First-principles data

double perovskite In2MnNiO6(010), 10.6 Å film / GGA-PBEsol / surface energy γ 1.34 J/m^2
triiron aluminide(10-11) (P63/mmc), 9.0 Å film / r²SCAN / magnetization M 1.97 μB per atom
Nb2Si(101) (I4/mcm), 9.8 Å film / TASK / workfunction 3.29 eV
ordered In0.375Ga0.25Al0.375P (Pm), neutral point defect O_i, 32-atom cell / r²SCAN / maximum displacement of a host atom from its unrelaxed position 0.390 Å
ScAuCuGa (F-43m) / LDA (remark: doubtful: it includes the strain energy of another functional's geometry) / formation enthalpy -0.52 eV per atom
Pt3Al (P4/mbm), point defect Ta_Pt (site 3 of 3), 1 in 24 / HSE / density of states within about 0.4 eV of the Fermi energy 0.322 states/eV per atom
MoPd3(11-20) (R-3m), 11.0 Å film / HSE (remark: doubtful: it includes the strain energy of another functional's geometry) / surface energy γ 1.71 J/m^2
half-Heusler TmNiSb, neutral point defect Sb_Ni, 24-atom cell / PBEsol+DMFT / largest screened d-shell local moment in the paramagnetic phase 0.032 μ_B / largest equal-time local magnetic moment of any d shell 0.945 μ_B
Cd2GeAs4 (Pnma), point defect Ta_Cd, 1 in 8 / GGA-PBEsol (remark: doubtful) / substitution energy E_sub 1.19 eV
In3GaTeSe3 (Cm), Br substituting for Te (next to 3 In), 1 in 6 / r²SCAN+D3(BJ) / calculated largest energy gap near the Fermi level 0.573 eV / calculated E_gap (HOMO-LUMO) 0.000 eV
silver aluminum selenide (P3m1) / HSE / a 3.722 Å / c lattice constant 7.146 Å / density 5.670 g/cm^3 / mean nearest-neighbour (NN) spacing 2.550 Å / separation of the closest pair of atoms 2.517 Å; vs experimental value: AgAlSe2 (chalcopyrite, I-42d): density = 5.07 g/cm³ (X-ray)
MgYAu4Al2 (R-3m) / GGA-PBEsol / density of states within about 0.4 eV of the Fermi energy 0.367 states/eV per atom
YPd6Sb4 (P-6m2), neutral point defect Vac_Sb (6-fold site), 33-atom cell, from the pure elements / HSE (remark: doubtful: it includes the strain energy of another functional's geometry) / E_form 1.62 eV
orthorhombic perovskite scandium aluminate, point defect Ca_Sc, 1 in 8 / GGA-PBEsol / substitution energy E_sub 3.93 eV
MnIr2Ni6(001) (P-1), 10.8 Å film / HSE (remark: not the ground state) / workfunction 4.02 eV
Ca4Cu2S5O (C2/m) / GGA-PBEsol / density of states within about 0.4 eV of the Fermi energy 0.111 states/eV per atom
BaPtAl2(001) (Cmcm), 3.7 Å film / HSE (remark: doubtful: it includes the strain energy of another functional's geometry) / surface energy γ 1.05 J/m^2
Li4UO5 (I4/m) / r²SCAN / mean atomic volume 9.9 Å³/atom
Y6PtIn2 (P-62m), point defect Hf_Y (14-fold site), 1 in 18 / HSE / density of states within about 0.4 eV of the Fermi energy 0.942 states/eV per atom
cobalt pyrophosphate (P21/c), neutral point defect Vac_O (site 4 of 4), 44-atom cell / M05-2X (remark: not the ground state) / calculated largest energy gap near the Fermi level 8.055 eV / calculated E_gap (HOMO-LUMO) 8.055 eV / total magnetization of the cell 24 μ_B / largest local spin magnetic moment μ_spin 2.824 μ_B
tantalum monoboride (P21/m) / r²SCAN / a 3.281 Å / lattice parameter b 3.157 Å / c lattice constant 4.646 Å / density 14.14 g/cm^3 / mean nearest-neighbour (NN) spacing 2.143 Å / mean nearest-neighbour (NN) distance of tantalum for a coordination number of 7 2.427 Å; vs experimental value: TaB (orthorhombic, Cmcm): density = 14.29 g/cm³ (theoretical density)
Cr4SbSe8 (R-3m), point defect Cl_Se (3-fold site), 1 in 16 / PBEsol+DMFT / largest screened d-shell local moment in the paramagnetic phase 3.402 μ_B / largest equal-time local magnetic moment of any d shell 3.612 μ_B
CaZnSO (Pmm2) / GGA-PBEsol / calculated bandgap energy 1.85 eV; vs experimental value: CaZnSO (P63mc): band gap = 3.7 eV (experimental value quoted from Sambrook et al. 2007)
ordered YHf0.5Zr0.5N2 (P2/m) / r²SCAN / a 5.737 Å / lattice parameter b 3.311 Å / c lattice constant 5.804 Å
Hf6GaP2(10-10) (P-62m), 12.3 Å film / SOGGA / density of states within about 0.2 eV of the Fermi energy 0.838 states/eV per atom
NpIrSn(10-10) (P-62m), 6.3 Å film / LDA (remark: doubtful: it includes the strain energy of another functional's geometry) / surface energy γ 1.69 J/m^2
MoCoP (Pnma), neutral point defect Vac_Mo, 24-atom cell / SCAN+rVV10 / density of states within about 0.4 eV of the Fermi energy 0.658 states/eV per atom
Cu7Al6 (R-3m) / GGA-PBEsol (remark: without LO-TO splitting) / highest optical phonon frequency at Γ 408 1/cm
Pt4ZnAl3(100) (I4/mmm), 4.0 Å film / HSE / workfunction 4.76 eV
Cs2PbTe2 (C2/c), point defect Ag_Pb, 1 in 6 / r²SCAN / a 11.26 Å / lattice parameter b 15.72 Å / c lattice constant 7.755 Å / average distance from the dopant site to its 4 nearest neighbors 2.954 Å / ΔV_atom/V_atom -2.741 %
Sc2Zn2O5(10-10) (P-3m1), 11.0 Å film / HISS / ionisation energy 7.21 eV
In2Ga2SeTe3 (Cm) / GGA-PBEsol / mean atomic volume 25.6 Å³/atom